{"compound": "Cu₄NiCo", "space_group": "R3̄m, no. 166", "method": "WC", "theoretical energy band gap [eV]": 0.00}
{"compound": "Ga₂HgS₄", "space_group": "Ama2, no. 40", "system": "+2.4% biaxial strain in the (001) plane", "method": "r2SCAN meta-GGA", "strain-induced change in total energy [meV/atom]": 3.341, "average of the two in-plane principal stresses (tension taken as positive) [GPa]": 0.991}
{"compound": "VMoN₂", "space_group": "P4/mmm, no. 123", "system": "on the lattice of NbVN2", "method": "r2SCAN meta-GGA", "remark": "doubtful", "average DOS within approximately ±0.2 eV of the Fermi level [states/eV per atom]": 0.560, "Fermi-surface average of v_F [10⁵ m/s]": 4.054, "electron spin polarization in an energy window around E_F [%]": -6.20, "maximum spin magnetic moment on a single atom [Bohr magnetons]": 1.549}
{"compound": "bcc W", "method": "DFT (PBE)", "C44 [GPa]": 153.7, "VRH Poisson's ratio": 0.283, "longitudinal sound velocity v_l (polycrystalline) [km/s]": 5.224, "aggregate shear-wave velocity V_S [km/s]": 2.872, "Debye temperature from elastic constants [K]": 378.0, "measured": "C44 151.5 GPa (single crystal), Poisson's ratio 0.28 (bulk), longitudinal speed of sound 5221 m/s (293 K, annealed), transverse speed of sound 2.884 km/s (300 K, isotropic average from single-crystal elastic constants), Debye temperature 310 K (3-layer polytype, calorimetric, fitted where Cm = half of 3R)"}
{"compound": "InSc₅N₆", "space_group": "C2/m, no. 12", "system": "+1% biaxial strain in the (001) plane, other dimensions held", "method": "DFT (PBE)", "average of the two in-plane principal stresses (tension taken as positive) [GPa]": 4.366}
{"compound": "CsHClF", "space_group": "Ima2", "system": "-0.5% biaxial strain in the (010) plane", "method": "HSE06@PBE", "theoretical E_g^dir [eV]": 6.650}
{"compound": "In₂O", "space_group": "Pn3̄m, no. 224", "method": "DFT (PBE)", "mean atomic volume [Å^3/atom]": 22.4}
{"compound": "GeC", "space_group": "P3m1", "method": "r2SCAN meta-GGA", "static dielectric constant": 10.6}
{"compound": "γ-Si3N4", "space_group": "Fd-3m", "method": "r2SCAN meta-GGA", "remark": "doubtful: it includes the strain energy of another functional's geometry", "energy difference ΔE with respect to the P31c phase [meV/atom]": 162.8}
{"compound": "Ag₃Mg", "space_group": "P6₃/mmc, no. 194", "system": "on the lattice of MgCd3", "method": "PET-OMat-S (machine-learned potential)", "lowest zone-centre optic mode frequency (negative when imaginary) [1/cm]": 24.31}
{"compound": "Al₂Ga₂GeO₈", "space_group": "C2/m, no. 12", "system": "+1% uniaxial strain along [010]", "method": "r2SCAN+rVV10", "m_h* (harmonic average over directions) [m0]": 2.906}
{"compound": "Cd₅Mg₃O₈", "space_group": "Pm, no. 6", "method": "MACE-MPA-0 (machine-learned potential)", "remark": "without LO-TO splitting", "highest phonon wavenumber at q = 0 (without LO–TO splitting) [1/cm]": 535}
{"compound": "Hg₃S₂Se", "space_group": "Imm2, no. 44", "system": "on the lattice of Cd3S2Se", "method": "DFT (PBEsol)", "remark": "doubtful", "modulus of rigidity (Hill average) [GPa]": 13.49, "VRH-averaged elastic modulus E [GPa]": 37.84, "VRH Poisson's ratio": 0.403, "longitudinal sound velocity v_l (polycrystalline) [km/s]": 3.219, "aggregate shear-wave velocity V_S [km/s]": 1.299, "Debye temperature from elastic constants [K]": 148.2}
{"compound": "Rb2MnSe2", "space_group": "Ibam", "method": "DFT (PBE)", "a [Å]": 7.377, "lattice constant b [Å]": 13.90, "length of lattice vector c [Å]": 6.698, "ρ [g cm⁻³]": 3.713, "⟨d_NN⟩ [Å]": 2.954, "minimum first-shell distance around Mn [Å]": 2.576, "measured": "a = 7.352, b = 13.711, c = 6.574 Å (diffraction, on the paper's own axes)"}
{"compound": "ScAlN2", "space_group": "P4/mmm", "method": "SevenNet-l3i5 (machine-learned potential)", "bulk modulus K [GPa]": 218}
{"compound": "CaPbZrTiO6", "space_group": "Pm", "system": "+3% biaxial strain in the (010) plane", "method": "DFT (PBEsol)", "theoretical energy band gap [eV]": 2.89}
{"compound": "AlGaIn₂N₄", "space_group": "P3m1, no. 156", "system": "-1% biaxial strain in the (0001) plane", "method": "PET-MAD-S 1.6 (machine-learned potential)", "strain-induced change in total energy [meV/atom]": 2.746, "average of the two in-plane principal stresses (tension taken as positive) [GPa]": -3.394}
{"compound": "PbCdNiFe", "space_group": "P4mm, no. 99", "method": "DFT (PBEsol)", "enthalpy of formation [eV/atom]": 0.38}
{"compound": "CdSiN₂", "space_group": "R3m, no. 160", "method": "DFT (PBEsol)", "mean atomic volume [Å^3/atom]": 12.1}
{"compound": "B4N3P", "space_group": "P-6m2", "method": "PET-OMat-S+D3(BJ) (machine-learned potential)", "mean atomic volume [Å^3/atom]": 10.8}
{"compound": "InNi₂Nb", "space_group": "P4/mmm, no. 123", "method": "PET-OMat-S (machine-learned potential)", "bulk modulus K [GPa]": 126}
{"compound": "CoFeB", "space_group": "Cm, no. 8", "method": "DFT (PBEsol)", "mean atomic volume [Å^3/atom]": 8.5}
{"compound": "Ag2S", "space_group": "P63/mmc", "method": "DFT (PBEsol)", "mean atomic volume [Å^3/atom]": 16.9, "measured": "Ag2S (P21/c): volume 18.90 Å³/atom (diffraction)"}
{"compound": "Pt₂Co₃Mn₃", "space_group": "P4mm, no. 99", "system": "-2% biaxial strain in the (001) plane", "method": "MACE-MPA-0 (machine-learned potential)", "remark": "not the ground state", "strain-induced change in total energy [meV/atom]": 6.528, "average of the two in-plane principal stresses (tension taken as positive) [GPa]": -4.175}